Crystal	Symmetry	Method	Remark	ω_max(Γ) [cm^-1]	expt.
GaAl4P5	Imm2	GFN1-xTB (tight binding)	without LO-TO splitting	401	-
HfSSe	P21/m	PBE+D3(BJ)	without LO-TO splitting	311	-
Ga₂GeSiO₇	Cm	SevenNet-l3i5 (machine-learned potential)	without LO-TO splitting	1008	-
Ir₂PtCoSi₄	Pm	SevenNet-l3i5 (machine-learned potential)	without LO-TO splitting	414	-
Cs₄PCl	P6̄m2	PET-MAD-S 1.6 (machine-learned potential)	without LO-TO splitting	148	-
Hg5S3Se2	R3m	PBE	without LO-TO splitting	253	-
Se	P3121	PBE	doubtful: it relaxed to a cell whose proportions differ from the given one's by over 8%; without LO-TO splitting	228	highest zone-centre phonon 233 cm⁻¹ (trigonal, vibrational spectroscopy)
AlBN₂	P3m1	PBE	without LO-TO splitting	1015	-